Simulation summary

HSE06 gives As2Ge2S7 [Fdd2] a calculated band-gap energy of 3.40 eV.
HSE06 predicts that Bi3LaS9Se3Sn3 [R3c] has a calculated band-gap energy of 2.25 eV.
HSE06 gives CuGaGe2P4 [Pc] a calculated band-gap energy of 1.27 eV.
HSE06 predicts that CrNbO6Ti [P312] has a calculated band-gap energy of 3.33 eV.
HSE06 predicts that SSeW [P-3m1] has a calculated band-gap energy of 1.41 eV. When SSeW (P3m1) is measured, the optical gap is 1.89 eV (film, 1 layer, 4 K, reflectance contrast and photoluminescence).
HSE06 gives IInS [Pnma] a calculated band-gap energy of 2.20 eV.
GW (G₀W₀@r²SCAN) predicts that Rb4SnO4 [P-1] (start: r²SCAN) has a calculated band-gap energy of 4.73 eV.
DD-r²SCANH predicts that Al2MgN4Si [P21] has a calculated band-gap energy of 6.53 eV.
HSE06 gives F2O8Ta3Tl [Cmmm] a calculated band-gap energy of 1.69 eV.
r²SCAN+rVV10 gives BiO2Rb [C2/c] a calculated band-gap energy of 2.31 eV.
HSE06 predicts that 2H ε-GaSe has a calculated band-gap energy of 1.60 eV. Experimentally, it has a band gap of 1.91 eV (spectroscopic ellipsometry).
DD-r²SCANH gives CaCo2NiO6 [P-31m] a calculated band-gap energy of 2.83 eV.